{"compound": "hexagonal TaWS4", "space_group": "P-6m2", "method": "PBE+D3(BJ)", "mass density [g/cm3]": 7.543, "mean nearest-neighbor separation [Å]": 2.437, "cell length a [Å]": 3.228, "cell length c [Å]": 12.03, "mean W-site bond distance (CN = 6) [Å]": 2.422}
{"compound": "orthorhombic InB3N3P", "space_group": "Pmm2", "method": "r2SCAN+D3(BJ)", "mass density [g/cm3]": 3.695, "mean nearest-neighbor separation [Å]": 1.578, "cell length a [Å]": 2.849, "lattice parameter b [Å]": 6.549, "cell length c [Å]": 5.304, "mean In-site bond distance (CN = 3) [Å]": 1.960}
{"compound": "hexagonal SnBeS2", "space_group": "P-6m2", "method": "rVV10", "mass density [g/cm3]": 3.229, "mean nearest-neighbor separation [Å]": 2.320, "cell length a [Å]": 3.568, "cell length c [Å]": 17.90, "mean Sn-site bond distance (CN = 3) [Å]": 2.580}
{"compound": "hexagonal SbB3N4", "space_group": "P-6m2", "method": "rev-vdW-DF2", "mass density [g/cm3]": 3.840, "mean nearest-neighbor separation [Å]": 1.737, "cell length a [Å]": 3.007, "cell length c [Å]": 11.61, "mean Sb-site bond distance (CN = 3) [Å]": 1.736}
{"compound": "tetragonal Rb3NbO8", "space_group": "I-42m", "method": "PBEsol", "mass density [g/cm3]": 4.004, "mean nearest-neighbor separation [Å]": 1.860, "cell length a [Å]": 7.058, "cell length c [Å]": 7.947, "average Rb-site bond length (first coordination sphere) [Å]": 3.032, "lab value": "a = 7.061, c = 8.063 Å (single crystal, single-crystal X-ray diffraction)"}
{"compound": "hexagonal ZrSiC2", "space_group": "P63mc", "method": "PBE", "mass density [g/cm3]": 4.429, "mean nearest-neighbor separation [Å]": 1.983, "cell length a [Å]": 3.313, "cell length c [Å]": 11.30, "mean Zr-site bond distance (CN = 4) [Å]": 2.158}
{"compound": "trigonal ordered Mg0.625Zn0.375S0.875Se0.125", "space_group": "P3m1", "method": "PBE", "mass density [g/cm3]": 2.877, "mean nearest-neighbor separation [Å]": 2.424, "cell length a [Å]": 3.987, "cell length c [Å]": 26.03, "mean Mg-site bond distance (CN = 4) [Å]": 2.461}
{"compound": "BaP2", "space_group": "P6/mmm", "method": "PBE", "mass density [g/cm3]": 4.448, "mean nearest-neighbor separation [Å]": 2.790, "cell length a [Å]": 4.306, "cell length c [Å]": 4.634, "mean P-site bond distance (CN = 3) [Å]": 2.486}
{"compound": "orthorhombic Ca2LaNbO6", "space_group": "Pmm2", "method": "PBEsol", "mass density [g/cm3]": 4.000, "mean nearest-neighbor separation [Å]": 2.042, "cell length a [Å]": 3.887, "lattice parameter b [Å]": 7.766, "cell length c [Å]": 5.610, "mean La-site bond distance (CN = 5) [Å]": 2.305}
{"compound": "rhombohedral W3Zr2N5", "space_group": "R-3m", "method": "PBE", "mass density [g/cm3]": 12.19, "mean nearest-neighbor separation [Å]": 2.191, "cell length a [Å]": 3.168, "cell length c [Å]": 37.81, "mean W-site bond distance (CN = 6) [Å]": 2.197}
{"compound": "monoclinic Na6ZnGa2", "space_group": "C2/m", "method": "PBEsol", "mass density [g/cm3]": 2.443, "mean nearest-neighbor separation [Å]": 2.875, "cell length a [Å]": 9.123, "lattice parameter b [Å]": 5.293, "cell length c [Å]": 10.13, "conventional-cell β [deg]": 107.7}
{"compound": "rutile tin dioxide", "method": "PBE", "mass density [g/cm3]": 6.654, "mean nearest-neighbor separation [Å]": 2.087, "cell length a [Å]": 4.820, "cell length c [Å]": 3.238, "mean Sn-site bond distance (CN = 6) [Å]": 2.088, "lab value": "density = 6.95 g/cm³ (cassiterite, single crystal), a = 4.74 Å"}
{"compound": "Pb2HfTiO6", "space_group": "P4/mmm", "method": "PBE", "mass density [g/cm3]": 9.072, "mean nearest-neighbor separation [Å]": 2.172, "cell length a [Å]": 5.736, "cell length c [Å]": 4.098}
{"compound": "Zn", "space_group": "P6/mmm", "method": "PBE", "mass density [g/cm3]": 6.936, "mean nearest-neighbor separation [Å]": 2.627, "cell length a [Å]": 4.405, "cell length c [Å]": 2.794, "average Zn-site bond length (first coordination sphere) [Å]": 2.824, "lab value": "Zn (P63/mmc): density = 7.133 g/cm³ (at STP)"}
{"compound": "cubic Lu2Si2O7 (lutetium pyrosilicate)", "space_group": "Fd-3m", "system": "-1% uniaxial strain along [110]", "method": "r2SCAN", "mass density [g/cm3]": 7.996, "mean nearest-neighbor separation [Å]": 1.875, "shortest Si–neighbor distance in the first coordination shell [Å]": 1.797, "maximum first-shell bond length around silicon [Å]": 1.820, "average strain perpendicular to the loading direction [%]": 0.262, "lab value": "unstrained Lu2Si2O7 (thortveitite type, monoclinic, C2/m): density = 6.23 g/cm³"}
{"compound": "cubic ordered Sn0.125Si0.875", "space_group": "P-43m", "method": "PBE", "mass density [g/cm3]": 2.963, "mean nearest-neighbor separation [Å]": 2.413, "cell length a [Å]": 5.611, "mean Sn-site bond distance (CN = 4) [Å]": 2.546}
{"compound": "V2SSe3", "space_group": "P3m1", "method": "PBE+D3(BJ)", "mass density [g/cm3]": 5.669, "mean nearest-neighbor separation [Å]": 2.430, "cell length a [Å]": 3.263, "cell length c [Å]": 11.78, "mean V-site bond distance (CN = 6) [Å]": 2.442}
{"compound": "SnWO5", "space_group": "Pmn21", "method": "LDA", "mass density [g/cm3]": 6.583, "mean nearest-neighbor separation [Å]": 1.878, "cell length a [Å]": 3.779, "lattice parameter b [Å]": 3.835, "cell length c [Å]": 13.32, "mean Sn-site bond distance (CN = 5) [Å]": 2.002}
{"compound": "monoclinic W3VGeSi7", "space_group": "Cm", "method": "r2SCAN", "mass density [g/cm3]": 8.975, "mean nearest-neighbor separation [Å]": 2.584, "cell length a [Å]": 8.463, "lattice parameter b [Å]": 3.211, "cell length c [Å]": 12.41, "conventional-cell β [deg]": 107.0}
{"compound": "LaSc2AlO6", "space_group": "Pmn21", "method": "r2SCAN", "mass density [g/cm3]": 4.860, "mean nearest-neighbor separation [Å]": 1.951, "cell length a [Å]": 8.209, "lattice parameter b [Å]": 5.420, "cell length c [Å]": 5.403, "mean Sc-site bond distance (CN = 6) [Å]": 2.134}
{"compound": "TaNbTiSi6", "space_group": "P2", "method": "PBE", "mass density [g/cm3]": 6.227, "mean nearest-neighbor separation [Å]": 2.575, "cell length a [Å]": 4.772, "lattice parameter b [Å]": 6.605, "cell length c [Å]": 4.784, "conventional-cell β [deg]": 119.9}
{"compound": "tetragonal ScGaAlN3", "space_group": "I4mm", "method": "PBEsol", "mass density [g/cm3]": 5.222, "mean nearest-neighbor separation [Å]": 2.030, "cell length a [Å]": 3.044, "cell length c [Å]": 12.61, "mean Ga-site bond distance (CN = 6) [Å]": 2.138}
{"compound": "orthorhombic Cd3PSb", "space_group": "Pmm2", "method": "PBEsol", "mass density [g/cm3]": 6.194, "mean nearest-neighbor separation [Å]": 2.712, "cell length a [Å]": 4.298, "lattice parameter b [Å]": 4.550, "cell length c [Å]": 6.718, "average Cd-site bond length (first coordination sphere) [Å]": 2.953}
{"compound": "orthorhombic ordered Mg0.5Zn0.5PC", "space_group": "Pmm2", "method": "PBEsol", "mass density [g/cm3]": 2.965, "mean nearest-neighbor separation [Å]": 1.901, "cell length a [Å]": 2.577, "lattice parameter b [Å]": 4.118, "cell length c [Å]": 9.271, "mean Zn-site bond distance (CN = 6) [Å]": 2.547}
{"compound": "monoclinic Pb3Sn", "space_group": "C2/m", "method": "PBEsol", "mass density [g/cm3]": 10.52, "mean nearest-neighbor separation [Å]": 3.368, "cell length a [Å]": 5.941, "lattice parameter b [Å]": 3.538, "cell length c [Å]": 11.39, "conventional-cell β [deg]": 102.7}
{"compound": "hexagonal ZrNi6Ge3Si3", "space_group": "P-6m2", "method": "PBEsol", "mass density [g/cm3]": 7.555, "mean nearest-neighbor separation [Å]": 2.403, "cell length a [Å]": 4.971, "cell length c [Å]": 7.658, "mean Zr-site bond distance (CN = 20) [Å]": 2.997}
{"compound": "tetragonal CuSnO2", "space_group": "P4mm", "method": "PBE+D3(BJ)", "mass density [g/cm3]": 5.794, "mean nearest-neighbor separation [Å]": 2.031, "cell length a [Å]": 3.844, "cell length c [Å]": 4.155, "mean Cu-site bond distance (CN = 4) [Å]": 1.954}
{"compound": "tetragonal ordered Al0.5Ga0.5BN2", "space_group": "P-42m", "method": "PBEsol", "mass density [g/cm3]": 4.413, "mean nearest-neighbor separation [Å]": 1.697, "cell length a [Å]": 3.961, "cell length c [Å]": 4.181, "mean N-site bond distance (CN = 4) [Å]": 1.755}
{"compound": "zincblende zirconium carbide", "method": "PBE", "mass density [g/cm3]": 5.197, "mean nearest-neighbor separation [Å]": 2.204, "cell length a [Å]": 5.091, "shortest interatomic distance involving Zr [Å]": 2.204, "lab value": "ZrC (Fm-3m): density = 6.63 g/cm³ (298 K)"}
{"compound": "BaSeO4", "space_group": "F-43m", "method": "PBEsol", "mass density [g/cm3]": 4.327, "mean nearest-neighbor separation [Å]": 1.895, "cell length a [Å]": 7.549, "mean Se-site bond distance (CN = 4) [Å]": 1.649}
{"compound": "monoclinic HfMoO4", "space_group": "Pc", "method": "PBEsol", "mass density [g/cm3]": 8.711, "mean nearest-neighbor separation [Å]": 2.032, "cell length a [Å]": 4.992, "lattice parameter b [Å]": 5.042, "cell length c [Å]": 5.236, "conventional-cell β [deg]": 101.8}
{"compound": "tetragonal Cu2NF", "space_group": "P-4m2", "method": "PBE", "mass density [g/cm3]": 5.485, "mean nearest-neighbor separation [Å]": 1.964, "cell length a [Å]": 2.938, "cell length c [Å]": 5.616, "mean F-site bond distance (CN = 4) [Å]": 2.185}